First-principles data

Calculations on orthorhombic Zn5S2Se2Te in #44 with r²SCAN yield a length of lattice vector a of 4.004 Å, a cell parameter along the b axis of 4.005 Å, a cell parameter along the c axis of 28.05 Å, a mass per unit volume of 4.995 g/cm³, a mean nearest-neighbor separation of 2.425 Å and a shortest interatomic contact of 2.367 Å.

Calculations on a substitutional bismuth impurity at the sulfur site (Bi_S) (site 3 of 6) in monoclinic PdZrWS6 in #8 (site fraction 1/18) with PBE+D3(BJ) yield a length of lattice vector a of 11.58 Å, a cell parameter along the b axis of 3.247 Å, a cell parameter along the c axis of 9.788 Å, a mean dopant-site bond length (CN = 3) of 2.959 Å and a per-atom volume change ΔV/V0 of 1.617 %.

Calculations on orthorhombic Ta3W5 in #47 with r²SCAN yield a length of lattice vector a of 3.211 Å, a cell parameter along the b axis of 4.529 Å, a cell parameter along the c axis of 9.134 Å, a mass per unit volume of 18.28 g/cm³, a mean nearest-neighbor separation of 2.767 Å and a mean W–neighbor distance (8 nearest neighbors) of 2.780 Å.

As measured, Na4IrO4 (I4/m) has a = 7.184, c = 4.725 Å (tetragonal, 300 K, powder XRD). Calculations on Na4IrO4 in I4/m with PBEsol yield a length of lattice vector a of 7.091 Å, a cell parameter along the c axis of 4.700 Å, a mass per unit volume of 4.892 g/cm³ and a mean nearest-neighbor separation of 2.083 Å.

With PBEsol, we obtain for a substitutional iridium impurity at the cobalt site (Ir_Co) (next to 3 Co, 5 Fe and 4 Mn) in orthorhombic MnFe2Co2 in #44 (site fraction 1/14) (remark: doubtful) a length of lattice vector a of 2.445 Å, a cell parameter along the b axis of 3.475 Å, a cell parameter along the c axis of 12.31 Å, a mean dopant-site bond length (CN = 12) of 2.505 Å and a per-atom volume change ΔV/V0 of 2.668 %.

With r2SCAN+D3(BJ), we obtain for a substitutional aluminum impurity at the tin site (Al_Sn) in monoclinic SnPtSSe3 in #6 (25% Al substitution) a length of lattice vector a of 5.499 Å, a cell parameter along the b axis of 3.726 Å, a cell parameter along the c axis of 6.410 Å, a mean dopant-site bond length (CN = 6) of 2.533 Å and a per-atom volume change ΔV/V0 of -4.065 %.

With PBEsol, we obtain for CoNi3 in P63/mmc a length of lattice vector a of 4.902 Å, a cell parameter along the c axis of 4.000 Å, a mass per unit volume of 9.378 g/cm³, a mean nearest-neighbor separation of 2.443 Å and a shortest interatomic contact of 2.442 Å.

With r²SCAN, we obtain for Sb substituting for Ge in Si2CGe in I-42d (1 in 8) a length of lattice vector a of 5.025 Å, a cell parameter along the c axis of 9.568 Å, a mean dopant-site bond length (CN = 4) of 2.518 Å and a per-atom volume change ΔV/V0 of 1.363 %.

Calculations on monoclinic Hf4AuAgAl6 in #12 with PBEsol yield a length of lattice vector a of 8.994 Å, a cell parameter along the b axis of 5.287 Å and a cell parameter along the c axis of 9.155 Å.

In experiments on MgTe (P63mc), a = 4.529 Å (wurtzite). Calculations on wurtzite MgTe with r²SCAN yield a length of lattice vector a of 4.573 Å and a cell parameter along the c axis of 7.453 Å.

With PBE, we obtain for a substitutional sodium impurity at the lithium site (Na_Li) (site 2 of 5) in trigonal Li5CuCl6 in #156 (site fraction 1/15) a length of lattice vector a of 3.944 Å, a cell parameter along the c axis of 19.02 Å, a mean dopant-site bond length (CN = 4) of 2.642 Å and a per-atom volume change ΔV/V0 of 1.973 %.

Calculations on tetragonal PtCoCu6 in #123 with PBE yield a length of lattice vector a of 3.689 Å, a cell parameter along the c axis of 7.272 Å, a mass per unit volume of 10.66 g/cm³, a mean nearest-neighbor separation of 2.557 Å and a mean Cu–neighbor distance (12 nearest neighbors) of 2.596 Å.

With PBEsol, we obtain for Bi substituting for Te in alpha-GeTe in R3m (1 in 16) a length of lattice vector a of 4.152 Å, a cell parameter along the c axis of 10.48 Å, a mean dopant-site bond length (CN = 6) of 2.962 Å and a per-atom volume change ΔV/V0 of -0.524 %.

Calculations on Cu substituting for Mg (6-fold site) in Mg3Sb2 in P-3m1 (under -1.5% of biaxial strain in the (0001) plane, 1 in 27) with PBEsol yield a length of lattice vector a of 4.484 Å, a cell parameter along the c axis of 7.225 Å, a mean dopant-site bond length (CN = 6) of 2.694 Å and a per-atom volume change ΔV/V0 of -0.043 %.

With PBEsol, we obtain for a substitutional nitrogen impurity at the carbon site (N_C) in rhombohedral TiTaC2 in #166 (site fraction 1/14) a length of lattice vector a of 3.091 Å, a cell parameter along the c axis of 15.09 Å, a mean dopant-site bond length (CN = 6) of 2.197 Å and a per-atom volume change ΔV/V0 of -0.329 %.

With r²SCAN, we obtain for a substitutional bismuth impurity at the germanium site (Bi_Ge) (site 9 of 9) in monoclinic Ge3Si in #8 (site fraction 1/27) a length of lattice vector a of 14.80 Å, a cell parameter along the b axis of 3.989 Å, a cell parameter along the c axis of 9.510 Å, a mean dopant-site bond length (CN = 4) of 2.694 Å and a per-atom volume change ΔV/V0 of 2.709 %.

Calculations on trigonal Li3YBi2 in #164 with PBE yield a length of lattice vector a of 4.657 Å, a cell parameter along the c axis of 7.290 Å, a mass per unit volume of 6.400 g/cm³, a mean nearest-neighbor separation of 2.883 Å and a shortest interatomic contact of 2.790 Å.

Measurements on HfZn2 (Fd-3m) find a = 7.32 Å (diffraction). With PBEsol, we obtain for cubic Laves phase HfZn2 a length of lattice vector a of 7.224 Å.

With PBEsol, we obtain for a substitutional zinc impurity at the indium site (Zn_In) in rhombohedral InAlPAs in #160 (site fraction 1/7) a length of lattice vector a of 4.052 Å, a cell parameter along the c axis of 19.93 Å, a mean dopant-site bond length (CN = 4) of 2.382 Å and a per-atom volume change ΔV/V0 of -1.832 %.

Calculations on rhombohedral BiSbI6 in #146 with PBE+D3(BJ) yield a length of lattice vector a of 7.458 Å, a cell parameter along the c axis of 20.56 Å, a mass per unit volume of 5.495 g/cm³, a mean nearest-neighbor separation of 3.041 Å and a mean interlayer distance of 6.852 Å.

With PBEsol, we obtain for a (110) film of CdTe (about 9 Å thick) a length of lattice vector a of 4.589 Å, a cell parameter along the b axis of 6.489 Å, a mean nearest-neighbor separation of 2.765 Å and a thickness d from the bottommost to the topmost atom of 7.369 Å.

Calculations on tetragonal Ta2Ga3 in #83 with PBE yield a length of lattice vector a of 6.398 Å and a cell parameter along the c axis of 4.047 Å.

Calculations on hexagonal TaWCo4 in #187 with PBEsol yield a length of lattice vector a of 4.655 Å and a cell parameter along the c axis of 7.598 Å.

With PBEsol, we obtain for orthorhombic Na2CdCl4 in #55 a length of lattice vector a of 6.984 Å, a cell parameter along the b axis of 11.83 Å and a cell parameter along the c axis of 3.919 Å.

With PBE, we obtain for a substitutional silicon impurity at the gallium site (Si_Ga) (site 2 of 5) in rhombohedral Ga5P3As2 in #160 (site fraction 1/15) a length of lattice vector a of 3.973 Å, a cell parameter along the c axis of 48.21 Å, a mean dopant-site bond length (CN = 4) of 2.365 Å and a per-atom volume change ΔV/V0 of 0.089 %.

Calculations on a substitutional indium impurity at the titanium site (In_Ti) in cubic Sc3TiN4 in #221 (site fraction 1/4) with PBE yield a length of lattice vector a of 4.467 Å, a mean dopant-site bond length (CN = 6) of 2.341 Å and a per-atom volume change ΔV/V0 of 2.117 %.

Measurements on unstrained K4ZnP2 (R-3m) find a = 5.664 Å (single crystal, single-crystal X-ray diffraction). Calculations on rhombohedral K4ZnP2 in #166 (ε_biaxial = +3%, strain plane (0001) in the ordered-cell basis) with PBEsol yield a length of lattice vector a of 5.745 Å and a cell parameter along the c axis of 25.66 Å.

With r²SCAN, we obtain for rhombohedral PtNi3Si4 in #146 a length of lattice vector a of 6.496 Å and a cell parameter along the c axis of 7.901 Å.

With r²SCAN, we obtain for a substitutional aluminum impurity at the silicon site (Al_Si) (site 1 of 2) in monoclinic Si3GeO8 in #5 (site fraction 1/12) a length of lattice vector a of 7.112 Å, a cell parameter along the b axis of 7.103 Å, a cell parameter along the c axis of 6.928 Å, a mean dopant-site bond length (CN = 4) of 1.734 Å and a per-atom volume change ΔV/V0 of 1.786 %.

Calculations on rhombohedral LaBi2FeO6 in #146 with PBEsol yield a length of lattice vector a of 5.911 Å and a cell parameter along the c axis of 14.58 Å.

With PBEsol, we obtain for trigonal TiNbAlC in #164 a length of lattice vector a of 3.062 Å, a cell parameter along the c axis of 13.77 Å, a mass per unit volume of 5.340 g/cm³, a mean nearest-neighbor separation of 2.312 Å and a shortest interatomic contact of 2.099 Å.

Calculations on a sheet of ZnSiCl6 with PBE yield a length of lattice vector a of 6.106 Å, a mean nearest-neighbor separation of 2.269 Å, a thickness d from the bottommost to the topmost atom of 2.628 Å and a mean Si–neighbor distance (6 nearest neighbors) of 2.240 Å.